Simulation summary

## SbSBr in Pnma, orthorhombic, (010) plane strained biaxially by +1%
PBE+D3(BJ) results
remark: doubtful: the k-points may have missed a band edge, or a crossing of bands
electron effective mass m*: 0.39 mₑ

## VMn in Pm3̄m, cubic, sheared by +1.8% between the [001] and [110] axes
WC results
average Fermi velocity: 4.975 10⁵ m/s
E_strained − E_unstrained: 1.209 meV atom⁻¹
τ: 1.770 GPa

## orthorhombic Ni₃Sb
SCAN results
electronic DOS in a window of about ±0.2 eV centered on the Fermi energy: 0.692 states/eV per atom

## Cs2CuAlI6 in Fm-3m
GGA-PBEsol results
remark: doubtful: it includes the strain energy of another functional's geometry
formation energy per atom: -1.04 eV/atom

## InAs in P63/mmc
BLYP results
formation energy per atom: 0.04 eV/atom
observed: InAs (F-43m): formation enthalpy = -59.99 kJ/mol, or -0.3109 eV/atom (298 K, tin solution calorimetry)

## Pb₂ZrTiO₆ in Amm2, orthorhombic, -1% strain applied along the [100] axis
vdW-DF-C09 results
electron effective mass m*: 0.31 mₑ

## ordered ZnS₀.₅Se₀.₅ in P3m1, trigonal, (0001) plane strained biaxially by +1.5%
GGA-PBEsol results
out-of-plane strain ε⊥ for the (0001) orientation: -0.940 %

## In2CS in P3m1, +2% biaxial strain in the (0001) plane
r²SCAN+D3(BJ) results
E_strained − E_unstrained: 9.081 meV atom⁻¹
mean in-plane normal stress in the tension-positive convention: 3.421 GPa

## In₃GaAl₂N₆ in Cm, monoclinic, +2.4% equibiaxial strain in (001), other strain components zero
rev-vdW-DF2 results
electron effective mass m*: 0.11 mₑ

## ordered W₀.₅Mo₀.₅N in P3̄m1, trigonal
GGA-PBEsol results
formation energy per atom: -0.53 eV/atom

## WNbS₂Te₂ in P6̄m2, hexagonal
r²SCAN results
electronic DOS in a window of about ±0.2 eV centered on the Fermi energy: 0.658 states/eV per atom

## BaPtGe in P6̄m2, hexagonal, with the lattice vectors of BaPtSb
WC results
remark: doubtful
average Fermi velocity: 3.383 10⁵ m/s

## TiMo2CrB4 in Amm2, +1% biaxial strain in the (100) plane
PET-OMat-S (machine-learned potential) results
V/N: 10.0 Å3/atom

## fcc Ca in Fm-3m, at 1 GPa
MACE-MPA-0 (machine-learned potential) results
V/N: 40.2 Å3/atom
observed: Ca (Fm-3m) at ambient pressure: volume = 43.63 Å³/atom (299 K, diffraction)

## Al₂Ga₆Te₃Se₃S₂ in Pm, monoclinic, 6 GPa
GLLB-SC results
electron effective mass m*: 0.49 mₑ

## LiNbO3 in C2/m, -0.8% uniaxial strain along [010]
HSE06@PBE results
calculated energy gap: 5.58 eV
observed: unstrained LiNbO3 (R3c): optical gap = 3.8 eV (single crystal, approximate, absorption edge at 330 nm)

## MnFe₂Pt₄Ni₅ in P4mm, tetragonal, +3% strain applied along the [001] axis
GGA-PBEsol results
V/N: 12.6 Å3/atom

## HfMoN₂ in P6̄m2, hexagonal
GGA-PBEsol results
V/N: 12.4 Å3/atom

## RuGe in Pm3̄m, cubic, with the lattice vectors of RuSi
CHGNet 0.3.0 (machine-learned potential) results
bulk elastic modulus: 419 GPa

## CuPt-ordered InAs₀.₅Sb₀.₅ in R3m, rhombohedral, sheared by +3.6% between the [11̄00] and [112̄0] axes
DFT-LDA results
calculated energy gap: 0.00 eV
observed: InAs0.5Sb0.5 (alloy, zinc blende, F-43m): band gap = 0.11 eV (film, 5 K, magneto-infrared transmission)

## ilmenite-type ZnSnO3 in R-3
MACE-MPA-0 (machine-learned potential) results
V/N: 11.9 Å3/atom

## Sn₂VSe₆, two-dimensional crystal
DFT-LDA results
electronic DOS in a window of about ±0.2 eV centered on the Fermi energy: 0.518 states/eV per atom
spin polarization P close to the Fermi level: 52.81 %
maximum atom-resolved spin moment: 0.921 Bohr magnetons

## AgP₃ in Pm3̄m, cubic
r²SCAN results
remark: doubtful
electronic DOS in a window of about ±0.2 eV centered on the Fermi energy: 0.468 states/eV per atom
average Fermi velocity: 7.924 10⁵ m/s

## 1T-NiTe2 in P-3m1
GGA-PBE results
electronic DOS in a window of about ±0.2 eV centered on the Fermi energy: 0.555 states/eV per atom

## L10 NiFe, initial symmetry P4/mmm
GGA-PBEsol results
volumetric mass density: 8.843 g/cm3
avg. NN distance rNN: 2.467 Å
unit-cell edge length a: 2.467 Å
unit-cell edge length c: 3.533 Å
shortest interatomic distance involving Ni: 2.467 Å
observed: a = 2.533, c = 3.582 Å (tetrataenite, tetraauricupride type, primitive tetragonal cell, Z=1); NiFe (tetrataenite, P4/mmm): density = 8.28 g/cm³

## cubic SrF2 in Fm-3m
GGA-PBE results
V/N: 16.7 Å3/atom
observed: volume = 15.54 Å³/atom (diffraction)

## WO₃ in Pm3̄m, cubic
rev-vdW-DF2 results
shear modulus (VRH average): 131.0 GPa
VRH Young's modulus: 332.5 GPa
energy difference ΔE with respect to the P4/nmm phase: 22.78 meV atom⁻¹
Poisson's ratio (Voigt–Reuss–Hill average): 0.269
isotropic aggregate VP: 7.686 km s⁻¹

## InGaNSb in R3m, rhombohedral, (0001) plane strained biaxially by +2.4%
GGA-PBEsol results
remark: doubtful
average Fermi velocity: 4.064 10⁵ m/s
E_strained − E_unstrained: 9.195 meV atom⁻¹

## Sc₃In₂GaN₆ in C2/m, monoclinic
GGA-PBE results
reciprocal of the direction-averaged inverse hole effective mass: 0.590 mₑ

## Mg₂ZrHfO₆ in P4/mmm, tetragonal
GGA-PBE results
shear modulus (VRH average): 72.75 GPa
VRH Young's modulus: 190.0 GPa
elastic stiffness c11: 255.6 GPa
elastic stiffness c12: 160.4 GPa
elastic stiffness c13: 74.21 GPa

## ZrSiC₂ in P3m1, trigonal, 3 GPa
GGA-PBEsol results
relative change in volume ΔV/V0: -1.726 %

## ordered Ga₀.₂Al₀.₈As in Cm, monoclinic, -3% [001] uniaxial strain, lateral dimensions fixed
mBJ results
remark: doubtful
electron effective mass m*: 0.36 mₑ